DFT results

Formula & Symmetry & Case & experiment & Theory & Remark & Result \\
\hline
tetragonal V2PtAuNi8 & No. 115 & - & - & r2SCAN & - & electronic DOS in a window of about ±0.4 eV centered on the Fermi energy 0.968 states/eV per atom \\
tetragonal TaNbSe & No. 107 & - & - & rVV10 & - & electronic DOS in a window of about ±0.4 eV centered on the Fermi energy 0.636 states/eV per atom; E_rel (reference: P4mm ordering, 54% unlike pairs) -15.62 meV per atom \\
orthorhombic IrSn & No. 63 & - & - & PBEsol & - & electronic DOS in a window of about ±0.4 eV centered on the Fermi energy 0.448 states/eV per atom; ΔE relative to Cmcm 0.55 meV per atom \\
trigonal Sc9In3N2 & No. 164 & - & - & WC & - & electronic DOS in a window of about ±0.4 eV centered on the Fermi energy 0.802 states/eV per atom \\
monoclinic Mn2Ag2AsS6 & No. 12 & spin polarization neglected & - & r2SCAN & - & electronic DOS in a window of about ±0.4 eV centered on the Fermi energy 0.459 states/eV per atom \\
W2MoSiC4 & P3m1 & P3m1 order with 30% unlike pairs & - & LDA & - & electronic DOS in a window of about ±0.4 eV centered on the Fermi energy 0.525 states/eV per atom \\
rhombohedral SnSi6C2Ge5 & No. 160 & under 6 GPa & - & TM & - & electronic DOS in a window of about ±0.4 eV centered on the Fermi energy 0.086 states/eV per atom \\
Ag2InSeS2 & Cc & +3% biaxial strain in the (001) plane & - & SOGGA & doubtful: the average over energy may be far from the value at the Fermi level itself, and can even change the other way & electronic DOS in a window of about ±0.4 eV centered on the Fermi energy 0.490 states/eV per atom \\
orthorhombic WAlS4 & No. 47 & - & - & HSE06 & - & electronic DOS in a window of about ±0.4 eV centered on the Fermi energy 0.258 states/eV per atom \\
Ni9GeSb2 & P4/mmm & -1% uniaxial strain along [001] & - & MVS & - & electronic DOS in a window of about ±0.4 eV centered on the Fermi energy 0.653 states/eV per atom \\
rhombohedral Lu3Fe2Co6Ni & No. 166 & using the Y3Fe2Co6Ni cell parameters & - & PBEsol & - & electronic DOS in a window of about ±0.4 eV centered on the Fermi energy 1.232 states/eV per atom; spin polarisation of the electronic states near the Fermi level -49.81 %; maximum spin magnetic moment on a single atom 2.389 μB \\
rhombohedral MgVN2 & No. 166 & FM & - & LDA & - & electronic DOS in a window of about ±0.4 eV centered on the Fermi energy 0.492 states/eV per atom; maximum spin magnetic moment on a single atom 0.000 μB \\
orthorhombic Al4ZrGeSe10 & No. 38 & - & - & PBEsol & - & electronic DOS in a window of about ±0.4 eV centered on the Fermi energy 0.199 states/eV per atom \\
Y4AuAsSe2 & P-1 & - & - & BEEF-vdW & - & electronic DOS in a window of about ±0.4 eV centered on the Fermi energy 0.545 states/eV per atom \\
orthorhombic TiAu4 & No. 62 & (001) in-plane biaxial strain of +1.5%, no out-of-plane cell relaxation & - & PBEsol & - & electronic DOS in a window of about ±0.4 eV centered on the Fermi energy 0.457 states/eV per atom; strain energy 8.649 meV per atom; ⟨σ_∥⟩ (tension positive) 5.320 GPa \\
triclinic CoNiAl12 & No. 2 & - & - & r2SCAN & - & electronic DOS in a window of about ±0.4 eV centered on the Fermi energy 0.386 states/eV per atom \\
cubic copper manganite & No. 227 & all spins aligned parallel & - & PBEsol & - & electronic DOS in a window of about ±0.4 eV centered on the Fermi energy 0.409 states/eV per atom; spin polarisation of the electronic states near the Fermi level -84.07 %; maximum spin magnetic moment on a single atom 2.366 μB \\
trigonal Hf4ZrS9Te & No. 156 & (0001) in-plane biaxial strain of +1% & - & SCAN+rVV10 & - & electronic DOS in a window of about ±0.4 eV centered on the Fermi energy 0.193 states/eV per atom \\
hexagonal Mn3Se4 & No. 176 & spin polarization neglected & - & r2SCAN & - & electronic DOS in a window of about ±0.4 eV centered on the Fermi energy 0.928 states/eV per atom; energy relative to the FM-initialized state 1558 meV per Mn atom \\
monoclinic Si8Ge3C3Sn2 & No. 6 & - & - & r²SCAN+rVV10 & - & electronic DOS in a window of about ±0.4 eV centered on the Fermi energy 0.100 states/eV per atom \\
Hf3MnPd12 & P4/mmm & +4.5% shear strain between [001] and [110] & - & r2SCAN & - & electronic DOS in a window of about ±0.4 eV centered on the Fermi energy 0.319 states/eV per atom; spin polarisation of the electronic states near the Fermi level 4.70 %; strain energy 10.34 meV per atom; τ_shear 4.722 GPa \\
orthorhombic IrGa & No. 62 & using the IrSi cell parameters & - & SCAN & - & electronic DOS in a window of about ±0.4 eV centered on the Fermi energy 0.580 states/eV per atom \\
CoPt3 & Pm-3m & spins up-up-down-down & CoPt3 (Pm-3m): ordered moment 1.64 μB (for Co, polarized neutron diffraction) & MS0 & - & electronic DOS in a window of about ±0.4 eV centered on the Fermi energy 1.427 states/eV per atom; maximum spin magnetic moment on a single atom 2.290 μB; ΔE with respect to the parallel-spin start 56.74 meV per Co atom \\
tetragonal TiTa3Nb2Ru6 & No. 99 & - & - & BEEF-vdW & - & electronic DOS in a window of about ±0.4 eV centered on the Fermi energy 0.889 states/eV per atom \\